Simulation summary

Ba2NaIn (space group Immm, #71); PBEsol; atomic volume: 39 A^3/atom
MgHgS2 (space group R-3m, #166), at p = 6 GPa; HSE06; a: 3.756 Å; lattice parameter c: 21.30 Å; crystal density: 5.532 g cm⁻³; mean distance to the closest neighbouring atom: 2.342 Å; shortest bond length from S to its first coordination sphere: 2.285 Å; distance from sulfur to the furthest atom in its first coordination sphere: 2.511 Å
CuAl3N2S2 (space group P-4m2, #115); LAK; calculated min. direct gap: 1.540 eV
K2NiF4-type Ca2SiO4 (space group I4/mmm), -1% biaxial strain in the (100) plane; PET-OMat-S (machine-learned potential); atomic volume: 11 A^3/atom [measured: unstrained Ca2SiO4 (P21/c): volume 14.02 Å³/atom (298 K, diffraction)]